Simulation summary

According to rev-vdW-DF2, Zr$_{4}$CdGa (space group I422) (uniaxially strained by +2% along [110], zero transverse strain) has a calculated energy band gap of 0.00 eV.

According to r2SCAN, AgGaSSe (space group I2$_{1}$2$_{1}$2$_{1}$) has a calculated energy band gap of 1.25 eV. As measured, AgGaSSe (alloy, I-42d) has a band gap of 2.33 eV (nanostructure, UV-vis absorption edge extrapolation).

According to r2SCANh, Cu$_{2}$InGaS$_{4}$ (space group I$\bar{4}$2m) has a calculated energy band gap of 1.26 eV.

At the optB86b-vdW level, TaVMo$_{2}$ (space group Cmmm) shows a calculated energy band gap of 0.00 eV.

According to MS-B86bl, Cu$_{4}$ZrS$_{4}$ (space group I$\bar{4}$2m) ((110) plane strained biaxially by +0.8%) has a calculated energy band gap of 1.83 eV.

At the PBEsol level, LuAlNb$_{2}$O$_{8}$ (space group Cm) shows a calculated energy band gap of 3.15 eV.

According to GW (G0W0@r2SCAN), Ca4N2ClI (space group P-6m2) (-2% uniaxial strain along [11-20]) has a calculated energy band gap of 3.76 eV.

At the HSE03 level, V$_{5}$Mo$_{2}$ (space group I4/mmm) (at p = 5 GPa) shows a calculated energy band gap of 0.00 eV.

According to CAM-B3LYP, Hg2Cd2SeTe3 (space group Fmm2) has a calculated energy band gap of 2.88 eV.

At the HSE06 level, Rb$_{2}$NaInI$_{4}$ (space group P2/m) shows a calculated energy band gap of 3.47 eV.

At the HISS level, Cd$_{2}$Zn$_{5}$O$_{7}$ (space group R3m) shows a calculated energy band gap of 2.06 eV.

At the LDA level, BaCaZn2Ga2 (space group P-3m1) shows a calculated energy band gap of 0.00 eV.

At the HSE06 level, InSn$_{2}$ (space group Pnnm) (at the lattice parameters of AuSn$_{2}$) shows a calculated energy band gap of 0.00 eV.

According to r2SCAN, InCl (space group Cmcm) has a calculated energy band gap of 1.43 eV.

At the HSE06 level, η-Ti3N2 (space group R-3m) (at 4.5 GPa) shows a calculated energy band gap of 0.00 eV.

According to HSE06, BaTiAs$_{2}$O$_{8}$ (space group C2/m) has a calculated energy band gap of 4.44 eV.

According to revTPSS, ordered Mg$_{0.75}$Cd$_{0.25}$O (space group P$\bar{6}$m2) has a calculated energy band gap of 1.60 eV.

According to HSE06, Ac$_{2}$SeSBr$_{2}$ (space group P$\bar{4}$m2) has a calculated energy band gap of 3.83 eV.

At the GW (G0W0@HSE06) level, Mg$_{6}$GeO$_{8}$ (space group Fm$\bar{3}$m) (at p = 3 GPa) shows a calculated energy band gap of 7.68 eV.

According to HSE06, CsLiTe (space group P4/nmm) has a calculated energy band gap of 3.12 eV.

According to PBEsol, La$_{6}$MoO$_{12}$ (space group R$\bar{3}$) (at p = 8 GPa) has a calculated energy band gap of 2.38 eV.

According to HSE06, BaHfBi$_{2}$ (space group R$\bar{3}$m) ((0001) plane strained biaxially by -1%) has a calculated energy band gap of 0.00 eV.

According to LDA, SrMgCo$_{2}$Si$_{2}$ (space group P$\bar{3}$m1) has a calculated energy band gap of 0.00 eV.

At the HSE06 level, monoclinic ZnAu2GeS3Te (space group Cm) shows a calculated energy band gap of 0.54 eV.

At the HSE06 level, Er$_{2}$Ni$_{2}$Al (space group Immm) shows a calculated energy band gap of 0.00 eV.

According to HSE06, potassium niobate (KNbO$_{3}$) (space group P4mm) has a calculated energy band gap of 2.96 eV.

At the revPBE0 level, LiNbIrIn (space group F$\bar{4}$3m) shows a calculated energy band gap of 1.75 eV.

At the HSE06 level, zirconium monosulfide (ZrS) (space group P4/nmm) ((001) plane strained biaxially by +2%) shows a calculated energy band gap of 0.00 eV. Experiment gives unstrained ZrS (NaCl type, Fm-3m) a band gap of 0 eV (a metal, no gap).

At the r2SCAN+D3(BJ) level, ZrTa3Si2Ge2Te4 (space group Fmm2) shows a calculated energy band gap of 0.00 eV.

According to revPBE0, CdMgSTe (space group Pmm2) ((100) plane strained biaxially by -2.25%) has a calculated energy band gap of 2.48 eV.

According to HSE06, ZnGa$_{4}$P$_{4}$S (space group R3m) (at the lattice parameters of CdGa$_{4}$P$_{4}$S) has a calculated energy band gap of 2.22 eV.

At the HSEsol level, HfZr$_{5}$Al$_{3}$N$_{3}$ (space group Cm) shows a calculated energy band gap of 0.00 eV.